PaZr (P4/mmm, #123) was studied in DFT-r2SCAN, where its shear modulus equals 37 GPa and its Young's modulus (Y) equals 97 GPa.

InSb₃Se₆ (P2₁/m, #11) was studied in a photodiode's simulation (drift-diffusion, with HSE06's gap and carriers and r²SCAN+rVV10's spectrum), where its photodetector bandwidth equals 4.60 GHz, its efficiency-bandwidth product equals 3.83 GHz and its saturation current density J_sat equals 1170.3 A/cm².

Within Eliashberg theory (on r²SCAN's linear response, with PBEsol's spin-orbit correction), WRu₃ (P6̄m2, #187) is found to have a clean-limit coherence length of 42 nm, a product λ⟨ω²⟩ of EPC constant and mean square phonon frequency in r2SCAN, with any SOC correction of 332 meV² and an Allen-Dynes logarithmic average frequency ωln (r2SCAN, any SOC correction included) of 18.1 meV.

Within DFT-r2SCAN, CoBe₂ (Cmcm, #63) is found to have a magnetization M of 0.0 Bohr magnetons per atom.

InGaAsP (R3m) was studied in r²SCAN+rVV10, where its lattice contribution to the thermal conductivity at 300 K, maximized over direction (Boltzmann equation, r2SCAN functional) equals 22.57 W m-1 K-1 and its isotope effect P = κ_pure/κ_nat − 1 on the lattice thermal conductivity at 300 K in vdW-corrected r2SCAN equals 0.82 %.

Zn₃In₂Te₆ (R3, #146) was studied in r²SCAN+U, where its lattice thermal conductivity along the a axis at 300 K from the Boltzmann transport equation with r2SCAN+U equals 3.02 W m-1 K-1, its b-axis κL at 300 K from the phonon BTE with r2SCAN+U equals 3.02 W m-1 K-1, its lattice thermal conductivity along the c axis at 300 K (BTE, r2SCAN+U) equals 3.05 W m-1 K-1, its maximum directional κL at 300 K from the r2SCAN+U phonon Boltzmann transport equation equals 3.05 W m-1 K-1, its MFP above which phonons contribute half of κL at 300 K from the Boltzmann transport equation with r²SCAN+U equals 95.5 nm and its directionally averaged isotopically pure lattice thermal conductivity κ_lat at 300 K from the Boltzmann transport equation with r²SCAN+U equals 3.06 W m-1 K-1.

U₂Ni₃Si₆ (Cmmm, #65) was studied in DFT-r2SCAN, where its shear modulus equals 56 GPa and its Young's modulus (Y) equals 147 GPa.

Within DFT-r2SCAN, Zr₂Co₆C (Fm3̄m, #225) is found to have a mass per unit volume of 8.72 g/cc, a signed distance to the hull of all other phases (positive above) of 179 meV/atom, a cohesion energy of 5.39 eV atom⁻¹ and a density of states at the Fermi energy of 0.29 per eV per atom.

Within DFT-PBEsol, Mn2InCr3Se8 (R-3m) is found to have a calculated bandgap energy of 0.2 eV.

Within Boltzmann equation in r²SCAN, Sc₂OSe₂ (P2₁/c, #14) (temperature: 300) is found to have an average lattice thermal conductivity at 300 K from the Boltzmann transport equation with r2SCAN of 3.35 W m-1 K-1, a lattice contribution to the thermal conductivity along the least conducting axis at 300 K, calculated by solving the BTE with the r²SCAN functional of 3.05 W m-1 K-1, a r2SCAN Boltzmann-transport lattice thermal conductivity anisotropy (highest/lowest direction) at 300 K of 1.20, a mean relative phonon linewidth at 300 K (r2SCAN) of 1.8 % and a relative coherence contribution to the lattice thermal conductivity at 300 K (r2SCAN) of 9.24 %.

GaHf₃N₂ (P6₃/mmc, #194) was studied in DFT-r2SCAN, where its average interband ε2 from 800 to 2500 nm equals 39.6, its ⟨σ_abs⟩/V over the 700–1350 nm band for a small sphere in H₂O equals 4.2 μm² per μm³ and its ⟨σ_abs⟩/V over the 400–700 nm band for a small sphere in H₂O equals 15.5 μm² per μm³.

NaAu₃O₄ (P2₁/c, #14) was studied in r²SCANh, where its formation enthalpy equals -0.5 eV atom⁻¹.

Zr₅Sn₃N (P6₃/mcm, #193) was studied in the Boltzmann equation for a metal (r²SCAN, scaled by Ziman's formula, with PBEsol's spin-orbit correction), where its electrical resistivity due to phonon scattering at 77 K in the Ziman approximation, using r2SCAN with any correction for spin-orbit interaction equals 13.40 micro-ohm cm.

Ag3FeV2O8 (C2/c) was studied in DFT-HSE06, where its cell volume per atom equals 13 Å^3/atom. In experiments on it, the volume is 12.84 Å³/atom (293 K, diffraction).

Within DFT-r2SCAN, CaBi₂ (Cmcm, #63) is found to have a formation enthalpy of -0.6 eV atom⁻¹.

Within DFT-r2SCAN, SmNbB₄ (Cmmm, #65) is found to have a cell volume per atom of 11 Å^3/atom.

Within r²SCAN, with independent particles, Fe₃Co (P4/mmm, #123) is found to have a k_film(193 nm) of 1.63 and a 193 nm refractive index (RI) of the film of 0.84.

Y₂BeO₄ (Pnma, #62) was studied in DFT-r2SCAN, where its formation enthalpy equals -3.6 eV atom⁻¹.

Ca₇Tl₃O₂ (Cmmm, #65) was studied in vdW-DF-cx, where its magnetization M equals 0.0 Bohr magnetons per atom.

Dy₃Rh₇Si₄ (C2/m, #12) was studied in DFT-r2SCAN, where its intermediate-to-maximum principal plasma frequency ratio equals 0.74, its flat-surface solar absorptance equals 42 %, its visible light transmission (VLT) at 200 nm film thickness equals 0.00 %, its plasmonic quality factor −ε1/ε2 at 555 nm equals 0.02, its R at 555 nm equals 54 % and its variation of reflectance R with polarisation at 555 nm equals 5 points.

chalcopyrite AgGaSe2 (I-42d) was studied in AMSET without the carriers' screening of phonons (r²SCAN's bands fitted to HSE06's, with spin-orbit coupling), where its fraction of hole scattering due to polar phonons in the pure crystal at 600 K equals 90 %, its ratio of the maximum p-type power factor along the best axis to the worst-axis power factor at the same carrier concentration (AMSET, 600 K) equals 1.1, its (S²σ)_max for hole doping along the highest-PF axis (AMSET, T = 600 K) equals 9.9 μW/(cm K²), its AMSET electrical conductivity at 600 K for a hole concentration of 10¹⁹ cm⁻³ equals 22 S/cm and its AMSET-calculated mobility at 600 K for a hole concentration of 10¹⁹ cm⁻³ equals 14 cm2/V·s.

Ag₂GaBS₄ (I4̄, #82) was studied in Boltzmann equation in r²SCAN, where its off-diagonal fraction κOD/κL at 300 K (BTE, r2SCAN) equals 15.00 %, its r2SCAN Boltzmann-transport lattice thermal conductivity anisotropy (highest/lowest direction) at 300 K equals 1.32, its lattice contribution to the thermal conductivity along the least conducting axis at 300 K, calculated by solving the BTE with the r²SCAN functional equals 0.77 W m-1 K-1, its average phonon linewidth-to-frequency ratio at 300 K from the Boltzmann transport equation with r2SCAN equals 3.60 % and its average lattice thermal conductivity at 300 K from the Boltzmann transport equation with r2SCAN equals 0.93 W m-1 K-1.

PdAuPb₄ (P4/nbm, #125) (spin-orbit: if heavy) was studied in Eliashberg theory (on r²SCAN's linear response, with PBEsol's spin-orbit correction), where its r2SCAN superconducting coherence length in the clean limit, including any spin-orbit correction equals 139 nm, its superconducting gap variation across the Fermi surface (r2SCAN, SOC-corrected where applicable) equals 19 % and its λ⟨ω²⟩ equals 35.9 meV².

Within the Bethe-Salpeter equation for an X-ray absorption spectrum (on r²SCAN's bands), Na₂TlCl₃ (Pmc2₁, #26) (element: Cl, site: Cl2) (remark: at one of Cl's 3 sites) is found to have a X-ray absorption cross section at the first maximum of the chlorine K edge from the Bethe–Salpeter equation of 0.21 Mb.